Sc2ZrInO (space group P4/mmm) | LDA | V/N 16.7 Å³/atom
Sn7Ge6Pb2Si (space group Pm, no. 6) | HISS | V/N 29.3 Å³/atom
CaCuSn (space group P4/nmm, no. 129) | r²SCAN-L | V/N 23.3 Å³/atom
Ca2PdSe (space group R-3m, no. 166) | PBEsol | V/N 25.0 Å³/atom
BaSc3Al8 (space group P3m1, no. 156) | PBEsol | V/N 19.4 Å³/atom
Cu3N (space group Pm-3m, no. 221) | PBEsol | V/N 13.3 Å³/atom; vs expt.: volume 13.87 Å³/atom (diffraction)
MnW3B8 (space group Fmmm, no. 69) | MACE-MPA-0 (machine-learned potential) (remark: not the ground state) | V/N 8.5 Å³/atom
ZnAl2ZrN4 (space group Pm, no. 6) | PBEsol | V/N 11.9 Å³/atom
Ba3SrPb2S8 (space group C2, no. 5) | HSE06 | V/N 30.4 Å³/atom
WMoRu3Ag3 (space group Amm2, no. 38) | PBEsol | V/N 15.0 Å³/atom
Hf4PtPd (space group P4/mmm, no. 123) | LDA | V/N 18.3 Å³/atom
B2 PdCu, -0.5% (111) biaxial strain | r2SCAN | V/N 13.1 Å³/atom; vs expt.: unstrained PdCu (Pm-3m): volume 13.34 Å³/atom (diffraction)
CuBiTe (space group Pmn21, no. 31) | BEEF-vdW | V/N 26.9 Å³/atom
NaLi2BrI2 (space group I4/mmm, no. 139), pressurized to 4 GPa | MS1 | V/N 23.6 Å³/atom
Ba2N2I (space group C2/c, no. 15) | HSE06 | V/N 27.3 Å³/atom
Fe6Al3VSi2 (space group Cmmm), +1.6% uniaxial strain along [001] | PET-OMat-S (machine-learned potential) | V/N 11.3 Å³/atom
SrGaN (space group P4/nmm, no. 129), -3% uniaxial deformation along [100] | mBEEF | V/N 18.8 Å³/atom
Sr3InO (space group Pm-3m), -1% biaxial strain in the (001) plane | PBEsol | V/N 27.0 Å³/atom
TaWN2 (space group P31m, no. 157) | HSE06 | V/N 11.0 Å³/atom
Sc3VO4Cl4 (space group Fmm2, no. 42) | r²SCAN+D3(BJ) | V/N 17.9 Å³/atom
YScIn6 (space group P4/mmm, no. 123) | MS0 | V/N 23.8 Å³/atom
Ca2CuAuGa (space group Cm, no. 8) | HSE06 | V/N 22.3 Å³/atom
Cu2HgPbSSe3 (space group Cm, no. 8) | PET-MAD-S 1.6 (machine-learned potential) | V/N 24.7 Å³/atom
AgPbBr3 (space group Pm), -1.2% biaxial strain in the (001) plane | MACE-MPA-0 (machine-learned potential) (remark: doubtful) | V/N 38.3 Å³/atom